## K<sub>2</sub>Li<sub>2</sub>Se<sub>4</sub>Ti (C222), lattice fixed to that of K<sub>2</sub>Li<sub>2</sub>TiTe<sub>4</sub>
r2SCAN results
lowest optical phonon at the zone centre (negative if imaginary): -28.35 cm⁻¹
mean electronic relative permittivity: 3.399
long-wavelength refractive index (mean over directions): 1.843

## SrMgZn (P4/nmm)
WC results
density of states within about 0.2 eV of the Fermi level: 0.692 states/eV per atom

## Li2SnGeS4 (I-42m)
PBEsol results
volume: 20 Å³ per atom

## AlCoIrTi (F-43m), lattice fixed to that of HfIrCoAl
optB86b-vdW+SOC results
density of states within about 0.2 eV of the Fermi level: 0.385 states/eV per atom
largest spin moment on one atom: 1.018 μB
largest orbital moment on one atom, in size: 0.014 μB

## tetragonal BeLiAgGeS4 (I-4, #82)
HSE06 results
calculated band gap: 2.4 eV

## NiSn3Pb (C2221)
PBEsol results
formation energy: 0.0 eV per atom

## Cu<sub>2</sub>TiZn (Fm-3m)
r2SCAN-L results
density of states within about 0.2 eV of the Fermi level: 0.441 states/eV per atom
mean Fermi velocity: 4.257 10⁵ m/s

## rock salt strontium oxide, +3.6% shear deformation between [001] and [110]
HSE06 results
calculated smallest direct gap: 4.824 eV
experiment: SrO (Fm-3m): smallest direct gap 5.79 eV (at X, at an unstated temperature, by optical measurements, on a single crystal)

## Ba<sub>2</sub>O<sub>3</sub>Sr (Cmcm), pressure: 6 GPa
HSE06 results
calculated smallest direct gap: 4.057 eV

## AuCo<sub>2</sub>Sn<sub>2</sub> (P3m1), pressure: 3 GPa
PET-OMat-S (machine-learned potential) results
lowest optical phonon at the zone centre (negative if imaginary): 85.69 cm⁻¹

## GaNiPtSc (P-6m2)
PBEsol results
remark: without LO-TO splitting
highest zone-center phonon: 262 cm⁻¹

## B2 MnNi
WC results
density of states within about 0.2 eV of the Fermi level: 0.785 states/eV per atom
mean Fermi velocity: 3.232 10⁵ m/s
spin polarisation near the Fermi level: -62.82 %
largest spin moment on one atom: 3.471 μB

## AlAsB<sub>2</sub>GaP<sub>3</sub> (Pm)
PBEsol results
hole mass (harmonic mean over directions): 0.266 m_e
shear modulus (Hill average): 72.54 GPa
Young's modulus (Hill average): 177.0 GPa
highest zone-centre vibration of the computed cell: 710.5 cm⁻¹
energy of mixing from GaAlB2P4 and GaAlB2As4 in the Pm structure: -30.51 meV/atom
Poisson's ratio (Hill average): 0.220

## SnSi3 (Imm2)
HSE06 results
volume: 23 Å³ per atom

## LiNi7 (Fm-3m), on the lattice of PtNi7
LDA (VWN) results
magnetic moment: 0.5 μB per atom

## anti-Ruddlesden-Popper I<sub>2</sub>Na<sub>4</sub>O
PBEsol results
volume: 24 Å³ per atom
experiment: volume 25.03 Å³/atom (diffraction)